Simulation summary

r2SCAN run on Ti2MoIrSi4 (space group Pm), ε_biax = -4.5% in the (001) plane (remark: doubtful: the average over energy may be far from the value at the Fermi level itself, and can even change the other way) finished: DOS within ~0.2 eV of EF = 0.422 states/eV per atom
PBE run on FeNi (space group P4/mmm), at the lattice parameters of FePd finished: DOS within ~0.2 eV of EF = 0.831 states/eV per atom, Fermi velocity averaged over the Fermi surface = 3.852 10⁵ m/s, spin polarisation of the electronic states near the Fermi level = -55.19 %, largest local spin magnetic moment μ_spin = 2.877 μ_B [observed: unstrained Fe0.5Ni0.5 (alloy, Fm-3m): ordered moment 2.6 μB (for Fe, neutron diffraction and magnetometry)]
PBE run on TiMoN (space group I41md), -0.8% biaxial strain in the (001) plane finished: DOS within ~0.2 eV of EF = 0.902 states/eV per atom, E_strain = 2.089 meV per atom, mean in-plane stress (negative in compression) = -3.123 GPa
r2SCAN run on AuPd4In3 (space group P-6m2) (remark: doubtful) finished: DOS within ~0.2 eV of EF = 0.551 states/eV per atom
PBEsol run on L12 Ni3Fe (space group Pm-3m) finished: DOS within ~0.2 eV of EF = 0.757 states/eV per atom, spin polarisation of the electronic states near the Fermi level = -58.75 %, largest local spin magnetic moment μ_spin = 2.828 μ_B [observed: ordered moment 2.97 μB (for Fe, neutron diffraction)]
PBEsol run on Nb4CN3 (space group Cmmm), +1.12% shear strain between [001] and [010] finished: DOS within ~0.2 eV of EF = 0.400 states/eV per atom, E_strain = 0.552 meV per atom, tangential stress = 1.465 GPa
LDA run on 1T-TiTe2, under 4 GPa finished: DOS within ~0.2 eV of EF = 0.481 states/eV per atom, Fermi velocity averaged over the Fermi surface = 4.813 10⁵ m/s
PBEsol run on B27 TiSi finished: DOS within ~0.2 eV of EF = 0.299 states/eV per atom
PBEsol run on CuZn2GaSe4 (space group R3m) finished: DOS within ~0.2 eV of EF = 0.208 states/eV per atom
r2SCAN run on simple cubic Bi finished: DOS within ~0.2 eV of EF = 0.517 states/eV per atom
r2SCAN run on HfPt2NiSi4 (space group Pm) finished: DOS within ~0.2 eV of EF = 0.383 states/eV per atom
PBEsol run on ordered Sn0.125Ge0.875 (space group Amm2), +1% [100] uniaxial strain finished: DOS within ~0.2 eV of EF = 0.048 states/eV per atom, E_strain = 0.624 meV per atom, uniaxial stress (tension positive) = 0.940 GPa
WC run on MnPtNi2 (space group Pmmm), +1% [001] uniaxial strain finished: DOS within ~0.2 eV of EF = 1.354 states/eV per atom, Fermi velocity averaged over the Fermi surface = 2.149 10⁵ m/s, spin polarisation of the electronic states near the Fermi level = -6.75 %, largest local spin magnetic moment μ_spin = 3.411 μ_B
PBE run on ZrTi2N3 (space group P-3m1) finished: DOS within ~0.2 eV of EF = 0.382 states/eV per atom
RPBE run on Ti2Ni2GeSi3 (space group Pm), at the lattice parameters of Hf2Ni2GeSi3 finished: DOS within ~0.2 eV of EF = 0.646 states/eV per atom
LDA run on MoReSe4 (space group P-6m2) finished: DOS within ~0.2 eV of EF = 0.554 states/eV per atom